DFT results

MoPdGe (space group P4/nmm, tetragonal); DFT (PBE); minimum optical phonon frequency ω_min at the Γ point (imaginary modes negative): 75.50 1/cm
CuBiBr₄ (space group R3̄m, rhombohedral); DFT (r2SCAN); theoretical bandgap: 0.84 eV
Y₂Sc₃InN₆ (space group P3m1, trigonal); B3LYP; theoretical bandgap: 1.85 eV
orthorhombic Cu2GeSe3 (space group Imm2); SevenNet-l3i5 (machine-learned potential); V/N: 22.3 Å³/atom; vs experiment: Cu2GeSe3 (Cc): volume = 21.48 Å³/atom (293 K, diffraction)
LaLuTa₂O₈ (space group C2, monoclinic); DFT (PBE); hole eff. mass (directional harmonic avg.): 1.984 m_0
InGaPAs (space group P3m1, trigonal), +1% (112̄0) biaxial strain, out-of-plane dimension fixed; PBE0@PBE; theoretical bandgap: 1.58 eV
CdZn₃Se₂Te₂ (space group Pm, monoclinic), external pressure of 1.5 GPa; r²SCAN+D4 (remark: doubtful); hole eff. mass (directional harmonic avg.): 0.473 m_0
V₂WC₃ (space group I4/mmm, tetragonal); MACE-MPA-0 (machine-learned potential); incompressibility: 332 GPa
YScAl₂N₄ (space group Pmm2, orthorhombic); PBE0; theoretical lowest direct bandgap: 2.802 eV
beta-tin Ge; DFT (PBE); V/N: 19.2 Å³/atom; vs experiment: Ge (Fd-3m): volume = 22.64 Å³/atom (298 K, diffraction)
ordered In₀.₄Ga₀.₆N (space group C2, monoclinic), [010] axis strained uniaxially by -1%; PET-MAD-S 1.6+D3(BJ) (machine-learned potential); E(ε) − E(0): 0.515 meV atom⁻¹; uniaxial stress (tension positive): -1.258 GPa
Y₃GaO₆ (space group R3, rhombohedral); DFT (PBEsol) (remark: doubtful); hole eff. mass (directional harmonic avg.): 2.574 m_0
fluorite-type Al₂Cu, under biaxial strain of -1% in the (001) plane; DFT (PBEsol); average DOS within approximately ±0.2 eV of the Fermi level: 0.279 states/eV per atom; ⟨vF⟩: 11.35 10⁵ m/s; E(ε) − E(0): 1.946 meV atom⁻¹
ZnGeN₂ (space group R3m, rhombohedral), [0001] axis strained uniaxially by +1%; DFT (PBEsol); V/N: 11.6 Å³/atom; vs experiment: unstrained ZnGeN2 (Pna21): volume = 11.40 Å³/atom (diffraction)
Pb2SeTe (space group R-3m), at 1 GPa; AM05 (remark: without LO-TO splitting); top zone-centre optical mode: 122 1/cm
Ga4Se3S (space group P3m1); PBE+D3(BJ); theoretical lowest direct bandgap: 0.981 eV
CoPd3Ni2 (space group Amm2), +2% biaxial strain in the (001) plane; DFT (PBEsol); net magnetic moment μ: 0.73 μ_B/atom
IrCo3 (space group R-3m); DFT (PBEsol); average DOS within approximately ±0.2 eV of the Fermi level: 1.340 states/eV per atom; ⟨vF⟩: 2.850 10⁵ m/s; spin polarization P close to the Fermi level: -37.46 %; largest local magnetic moment (spin contribution): 1.814 μB
Lu2ScMg9 (space group P-3m1); RPBE; theoretical bandgap: 0.00 eV
Pt₃Cd₄ (space group C2/m, monoclinic), under biaxial strain of -1.5% in the (001) plane; DFT (r2SCAN); V/N: 20.1 Å³/atom
γ-LiBO₂; GW (G0W0 from PBE); theoretical bandgap: 9.92 eV; vs experiment: LiBO2 (P21/c): optical gap = 7.56 eV (vacuum-UV transmission cutoff)
rock-salt CoO (space group Fm-3m); DFT (PBEsol) (remark: not the ground state); net magnetic moment μ: 1.46 μ_B/atom
ZnMg3 (space group P63/mmc), on the lattice of ZnPb3; DFT (r2SCAN); average nearest-neighbour interatomic distance: 3.316 Å; mean bond length between the Mg site and its 12 nearest neighbours: 3.403 Å
MoReS₃Se (space group P3m1, trigonal); PBE+D3(BJ); unit-cell parameter a: 3.135 Å; length of lattice vector c: 12.35 Å; ρ_calc: 7.224 g cm⁻³; average nearest-neighbour interatomic distance: 2.418 Å; smallest first-neighbour distance of rhenium: 2.363 Å; maximum first-shell bond length around rhenium: 2.588 Å
MgGeZn4O6 (space group P3m1); DFT (PBE); ρ_calc: 4.835 g cm⁻³; average nearest-neighbour interatomic distance: 2.012 Å; unit-cell parameter a: 3.309 Å; length of lattice vector c: 16.45 Å; mean bond length between the Ge site and its 4 nearest neighbours: 2.226 Å
TaNbSb2 (space group Imm2); DFT (r2SCAN) (remark: without LO-TO splitting); top zone-centre optical mode: 228 1/cm
La₂BiAl₃O₉ (space group Cmmm, orthorhombic); DFT (PBEsol) (remark: doubtful); hole eff. mass (directional harmonic avg.): 1.302 m_0
CaMn₃Ge₄O₁₂ (space group Im3̄, cubic); PBE+U; largest local magnetic moment (spin contribution): 4.630 μB
NbWCo₆ (space group P6̄m2, hexagonal), under biaxial strain of -2.4% in the (0001) plane; DFT (PBEsol); V/N: 10.9 Å³/atom
TaMoN2 (space group P-6m2), at 6 GPa; AM05; average DOS within approximately ±0.2 eV of the Fermi level: 0.441 states/eV per atom; ⟨vF⟩: 4.942 10⁵ m/s
CdHg₅Te₆ (space group C2, monoclinic), under biaxial strain of +3% in the (001) plane; DFT (LDA) (remark: doubtful: the gap is so narrow that the bands may be inverted); hole eff. mass (directional harmonic avg.): 0.545 m_0
Pt₂PdNiSi₄ (space group Pm, monoclinic); DFT (PBE); average DOS within approximately ±0.2 eV of the Fermi level: 0.303 states/eV per atom